RuNiPt2 (P4/mmm) was studied in PET-OMat-S (machine-learned potential), where its elastic constant C44 equals 110.2 GPa, its Poisson's ratio from the Hill-averaged bulk and shear moduli equals 0.320, its aggregate compressional wave velocity VP equals 4.771 km s⁻¹, its polycrystalline shear wave velocity equals 2.457 km s⁻¹ and its Debye temperature from elastic wave velocities equals 339.5 K. ordered Ba0.5Ca0.5Pd2Bi2 (I4/mmm) was studied in PET-OMAD-S (machine-learned potential), where its elastic constant C44 equals 14.46 GPa, its Poisson's ratio from the Hill-averaged bulk and shear moduli equals 0.368, its aggregate compressional wave velocity VP equals 2.951 km s⁻¹, its polycrystalline shear wave velocity equals 1.347 km s⁻¹ and its Debye temperature from elastic wave velocities equals 153.8 K. Within SevenNet-l3i5 (machine-learned potential), Al2BiAs (P-4m2) is found to have an elastic constant C44 of 17.99 GPa, a Poisson's ratio from the Hill-averaged bulk and shear moduli of 0.349, an aggregate compressional wave velocity VP of 3.687 km s⁻¹, a polycrystalline shear wave velocity of 1.775 km s⁻¹ and a Debye temperature from elastic wave velocities of 193.5 K. Within PET-MAD-S 1.6+D3(BJ) (machine-learned potential), InGa3Se4 (P3m1) is found to have an elastic constant C44 of 9.46 GPa and a Poisson's ratio from the Hill-averaged bulk and shear moduli of 0.257. Within GFN1-xTB (tight binding), ordered AlP0.5As0.5 (R3m) is found to have an elastic constant C44 of 27.80 GPa, a Poisson's ratio from the Hill-averaged bulk and shear moduli of 0.294, an empirically estimated Vickers hardness of 4.927 GPa, an aggregate compressional wave velocity VP of 6.020 km s⁻¹, a polycrystalline shear wave velocity of 3.252 km s⁻¹ and a Debye temperature from elastic wave velocities of 388.6 K. Within PET-OMat-S (machine-learned potential), PtTl2 (I4/mcm) is found to have an elastic constant C44 of 9.92 GPa, a Poisson's ratio from the Hill-averaged bulk and shear moduli of 0.359, an aggregate compressional wave velocity VP of 2.377 km s⁻¹, a polycrystalline shear wave velocity of 1.114 km s⁻¹ and a Debye temperature from elastic wave velocities of 130.3 K. LuAgF4 (R-3m) was studied in SevenNet-0 (machine-learned potential), where its elastic constant C44 equals 11.09 GPa. Within PET-OMat-S (machine-learned potential), PtPdGe (I-4m2) is found to have an elastic constant C44 of 44.85 GPa, a Poisson's ratio from the Hill-averaged bulk and shear moduli of 0.384, an aggregate compressional wave velocity VP of 4.121 km s⁻¹, a polycrystalline shear wave velocity of 1.787 km s⁻¹ and a Debye temperature from elastic wave velocities of 233.7 K. Cu2CdSnO4 (P-3m1) was studied in MACE-MPA-0 (machine-learned potential), where its elastic constant C44 equals 11.66 GPa, its Poisson's ratio from the Hill-averaged bulk and shear moduli equals 0.384, its aggregate compressional wave velocity VP equals 4.761 km s⁻¹, its polycrystalline shear wave velocity equals 2.070 km s⁻¹ and its Debye temperature from elastic wave velocities equals 282.3 K. Within GFN1-xTB (tight binding), Al3PAs2 (P3m1) is found to have an elastic constant C44 of 26.39 GPa. Within MACE-MPA-0 (machine-learned potential), In2GaAlS6 (R3) is found to have an elastic constant C44 of 18.81 GPa, a Poisson's ratio from the Hill-averaged bulk and shear moduli of 0.359, an aggregate compressional wave velocity VP of 5.163 km s⁻¹, a polycrystalline shear wave velocity of 2.422 km s⁻¹ and a Debye temperature from elastic wave velocities of 297.2 K. Within PET-MAD-S 1.6 (machine-learned potential), AgInCl2 (R-3m) is found to have an elastic constant C44 of 10.38 GPa, a Poisson's ratio from the Hill-averaged bulk and shear moduli of 0.431, an aggregate compressional wave velocity VP of 2.880 km s⁻¹, a polycrystalline shear wave velocity of 1.005 km s⁻¹ and a Debye temperature from elastic wave velocities of 114.9 K. Within SevenNet-0 (machine-learned potential), Zn5HgSe6 (P3m1) is found to have an elastic constant C44 of 15.99 GPa. Within GFN1-xTB (tight binding), TaSi5C6 (P3m1) (remark: doubtful: the cell is unstable against strain in DFT) is found to have an elastic constant C44 of 75.27 GPa. Within PET-OMat-S (machine-learned potential), LuCoFeO4 (R3m) is found to have an elastic constant C44 of 60.10 GPa. PtCo3SnS2 (R-3m) was studied in PET-OMat-S (machine-learned potential), where its elastic constant C44 equals 47.55 GPa. L12 TiNi3 (Pm-3m) was studied in r²SCAN, where its elastic constant C44 equals 129.7 GPa, its Poisson's ratio from the Hill-averaged bulk and shear moduli equals 0.285, its aggregate compressional wave velocity VP equals 6.577 km s⁻¹, its polycrystalline shear wave velocity equals 3.605 km s⁻¹ and its Debye temperature from elastic wave velocities equals 531.2 K. Within revTPSS, Mo (Im-3m) is found to have an elastic constant C44 of 118.3 GPa. Experiment gives it a C44 of 109 GPa (single crystal, 293 K). Ag2HgSnSe4 (I-42m) was studied in MACE-MPA-0 (machine-learned potential), where its elastic constant C44 equals 16.40 GPa, its Poisson's ratio from the Hill-averaged bulk and shear moduli equals 0.377, its aggregate compressional wave velocity VP equals 3.013 km s⁻¹, its polycrystalline shear wave velocity equals 1.338 km s⁻¹ and its Debye temperature from elastic wave velocities equals 145.8 K. Within rev-vdW-DF2, ordered InTe0.5Se0.5 (R3m) (remark: doubtful) is found to have an elastic constant C44 of 8.79 GPa and a Poisson's ratio from the Hill-averaged bulk and shear moduli of 0.274. wurtzite InAs was studied in GFN1-xTB (tight binding), where its elastic constant C44 equals 11.19 GPa, its Poisson's ratio from the Hill-averaged bulk and shear moduli equals 0.378, its empirically estimated Vickers hardness equals 2.126 GPa, its aggregate compressional wave velocity VP equals 3.581 km s⁻¹, its polycrystalline shear wave velocity equals 1.585 km s⁻¹ and its Debye temperature from elastic wave velocities equals 175.2 K. Experiment gives InAs (F-43m) a Poisson's ratio of 0.3, a longitudinal speed of sound of 4.35 km/s, a transverse speed of sound of 2.35 km/s and a Debye temperature of 249 K (bulk value). Experiment gives InAs (sphalerite, F-43m) a Vickers hardness of 3.3 GPa. HoPtBi (P42/mmc) was studied in SevenNet-0 (machine-learned potential), where its elastic constant C44 equals 16.44 GPa, its Poisson's ratio from the Hill-averaged bulk and shear moduli equals 0.393, its aggregate compressional wave velocity VP equals 3.133 km s⁻¹, its polycrystalline shear wave velocity equals 1.313 km s⁻¹ and its Debye temperature from elastic wave velocities equals 149.4 K. Within SevenNet-l3i5 (machine-learned potential), Ti2TaCo3 (P4/mmm) is found to have an elastic constant C44 of 17.46 GPa. Within PET-OMat-S (machine-learned potential), AgInSe2 (P3m1) is found to have an elastic constant C44 of 10.57 GPa, a Poisson's ratio from the Hill-averaged bulk and shear moduli of 0.371, an aggregate compressional wave velocity VP of 3.254 km s⁻¹, a polycrystalline shear wave velocity of 1.474 km s⁻¹ and a Debye temperature from elastic wave velocities of 160.5 K. In the lab, AgInSe2 (chalcopyrite, I-42d) shows a Debye temperature of 138 K (single crystal). In the lab, AgInSe2 (tetragonal chalcopyrite, I-42d) shows a longitudinal speed of sound of 3.296 km/s (ceramic, ultrasonic resonance interference) and a transverse speed of sound of 1.515 km/s (ceramic, ultrasonic resonance interference). AgCo (P-6m2) was studied in EAM (force field), where its elastic constant C44 equals 37.50 GPa, its Poisson's ratio from the Hill-averaged bulk and shear moduli equals 0.355, its aggregate compressional wave velocity VP equals 4.590 km s⁻¹, its polycrystalline shear wave velocity equals 2.174 km s⁻¹ and its Debye temperature from elastic wave velocities equals 300.2 K. Within PET-MAD-S 1.6 (machine-learned potential), Ta5VC6 (P-3m1) is found to have an elastic constant C44 of 208.5 GPa. Within PET-OMAD-S (machine-learned potential), Sn4Ge7Si (P3m1) is found to have an elastic constant C44 of 19.99 GPa. LaZn (Pm-3m) was studied in LDA, where its elastic constant C44 equals 37.15 GPa, its Poisson's ratio from the Hill-averaged bulk and shear moduli equals 0.291, its aggregate compressional wave velocity VP equals 3.682 km s⁻¹, its polycrystalline shear wave velocity equals 1.998 km s⁻¹ and its Debye temperature from elastic wave velocities equals 227.7 K. Within PET-OMat-S (machine-learned potential), NiCoAl2 (R3m) is found to have an elastic constant C44 of 63.52 GPa, a Poisson's ratio from the Hill-averaged bulk and shear moduli of 0.311, an aggregate compressional wave velocity VP of 6.075 km s⁻¹, a polycrystalline shear wave velocity of 3.180 km s⁻¹ and a Debye temperature from elastic wave velocities of 452.2 K. Within PET-OMat-S (machine-learned potential), Al3PAsSb (P3m1) is found to have an elastic constant C44 of 31.16 GPa, a Poisson's ratio from the Hill-averaged bulk and shear moduli of 0.265, an empirically estimated Vickers hardness of 5.233 GPa, an aggregate compressional wave velocity VP of 5.591 km s⁻¹, a polycrystalline shear wave velocity of 3.164 km s⁻¹ and a Debye temperature from elastic wave velocities of 359.8 K. rock-salt TiN (Fm-3m) was studied in PBEsol, where its elastic constant C44 equals 169.6 GPa, its Poisson's ratio from the Hill-averaged bulk and shear moduli equals 0.229, its aggregate compressional wave velocity VP equals 10.18 km s⁻¹, its polycrystalline shear wave velocity equals 6.034 km s⁻¹ and its Debye temperature from elastic wave velocities equals 945.1 K. When it is measured, the C44 is 163 GPa (cubic), the Poisson's ratio is 0.23 (298 K), the longitudinal speed of sound is 9.4 km/s (Brillouin scattering), the transverse speed of sound is 5.72 km/s (Brillouin scattering) and the Debye temperature is 636 K (B1, calorimetric, computed per mole of metal atoms, not per mole of all atoms, low-temperature specific heat). Zn5Se2Te3 (R3m) was studied in PET-OMAD-S (machine-learned potential), where its elastic constant C44 equals 20.84 GPa, its Poisson's ratio from the Hill-averaged bulk and shear moduli equals 0.302, its aggregate compressional wave velocity VP equals 3.915 km s⁻¹, its polycrystalline shear wave velocity equals 2.084 km s⁻¹ and its Debye temperature from elastic wave velocities equals 234.8 K.